DFT results

- GaB2As3 (space group #44): r²SCAN volume 16.3 Å³ per atom
- ordered Mg0.5Cd0.5S0.5Te0.5 (space group #160), +2% biaxial strain in the (0001) plane, other dimensions held: r²SCAN mean distance to the nearest neighbour 2.636 Å, shortest distance from S to its first shell of neighbours 2.573 Å, longest distance from S to its first shell of neighbours 2.607 Å
- AlIn2PSb2 (space group #8): GGA-PBEsol energy of formation -0.14 eV per atom
- ordered Al0.25Ga0.75Sb0.75P0.25 (space group #160): r²SCAN energy of formation -0.27 eV per atom
- shcherbinaite (V2O5), +3% biaxial strain in the (100) plane, other dimensions held: r2SCAN+D3(BJ) lowest optical phonon at the zone centre (negative if imaginary) 71.19 cm⁻¹, mean electronic relative permittivity 4.968, long-wavelength refractive index (mean over directions) 2.229 [lab value: unstrained V2O5 (Pmmn): electronic permittivity 4, refractive index 2.42]
- Cu5Pd (space group #189): r²SCAN resistivity times mean free path, ρλ (along c) 9.546 10⁻¹⁶ Ω m²
- Ti4C (space group #221): SCAN density of states within about 0.4 eV of the Fermi level 1.352 states/eV per atom
- ZnGeN2 (space group #166), -1% biaxial strain in the (10-10) plane: GGA-PBEsol volume 9.3 Å³ per atom [lab value: unstrained ZnGeN2 (Pna21): volume 11.40 Å³/atom (diffraction)]
- ordered Mg0.5Cd0.5S (space group #122): GGA-PBEsol mean electronic relative permittivity 5.008, long-wavelength refractive index (mean over directions) 2.238, birefringence (extraordinary less ordinary index) 0.002
- Cu2Sr (space group #227): DFT-LDA density of states within about 0.2 eV of the Fermi level 0.650 states/eV per atom
- OsP4 (space group #20): r²SCAN calculated band gap 0.86 eV [lab value: OsP4 (r, CdP4 type, P21/c): band gap 0.4 eV (powder, 300 to 500 K, thermal gap, twice the resistivity activation energy, resistivity vs temperature)]
- ordered CaCd0.5Zn0.5Te2 (space group #82): r²SCAN (remark: without LO-TO splitting) top optical phonon 189 cm⁻¹
- ordered GaTe0.25S0.75 (space group #156), -2.25% biaxial strain in the (0001) plane: r2SCAN+D3(BJ) volume 22.9 Å³ per atom
- PbSrF6 (space group #149): MS0 mean electron mass 1.09 electron masses
- CdSe (space group #136): r²SCAN calculated band gap 1.21 eV [lab value: CdSe (phase not stated): band gap 1.73 eV (bulk (large) crystals)]
- CdN6 (space group C2), -1.2% uniaxial strain along [100]: DD-r2SCANH calculated smallest direct gap 4.942 eV
- SnSc4N2Se (space group #187), on the lattice of Sc4SnC2Se: r²SCAN mean distance to the nearest neighbour 2.479 Å, mean distance from the N site to its 6 nearest neighbours 2.315 Å
- V2HfSrO8 (space group #164): r2SCAN0 volume 15.3 Å³ per atom
- K2BrI (space group R-3m): HSE (remark: without LO-TO splitting) top optical phonon 131 cm⁻¹
- PdLaSb (space group #216): HSE calculated smallest direct gap 1.358 eV
- ordered Cs0.5Rb0.5LiZnO2 (space group #21), -1% uniaxial strain along [001]: r2SCAN+D3(BJ)-ATM lowest optical phonon at the zone centre (negative if imaginary) 53.69 cm⁻¹, mean electronic relative permittivity 3.423, long-wavelength refractive index (mean over directions) 1.850
- HfK2TeO6 (space group #225), +2.4% uniaxial strain along [001]: HSE calculated band gap 4.14 eV
- GaZr4GeC2 (space group #187): PET-OMAD-S (machine-learned potential) lowest optical phonon at the zone centre (negative if imaginary) 70.84 cm⁻¹
- B3 BeTe: PET-MAD-S 1.6 (machine-learned potential) energy of formation -0.47 eV per atom
- TaRuZnNi (space group Pmmm): HSE calculated band gap 0.00 eV
- Ni5ZnSe (space group P4/mmm): GGA-PBEsol lowest optical phonon at the zone centre (negative if imaginary) 135.6 cm⁻¹, resistivity from phonons at 300 K (in the basal plane) 32.87 μΩ cm, resistivity from phonons at 300 K (along c) 20.05 μΩ cm, electron-phonon coupling constant λ 0.132, electrons' mean free path at 300 K 12.37 nm
- Ir2InGe (space group P4/mmm): HSE elastic Debye temperature 242.1 K
- MgIn2SnO6 (space group P-3m1): r2SCAN+rVV10 (remark: doubtful: it includes the strain energy of another functional's geometry) energy of formation -1.91 eV per atom
- MgAgAlTe3 (space group Cm): HSE lowest optical phonon at the zone centre (negative if imaginary) 36.36 cm⁻¹
- AuAg2 (space group #63): GGA-PBEsol volume 16.8 Å³ per atom
- GaIrRuTi (space group #216): DFT-LDA Poisson's ratio (Hill average) 0.293, longitudinal speed of sound in a polycrystal 5.915 km/s, transverse speed of sound in a polycrystal 3.200 km/s, elastic Debye temperature 446.2 K
- ordered Rb0.5Na0.5MgAs (space group #99): PET-OMat-S (machine-learned potential) energy of formation -0.62 eV per atom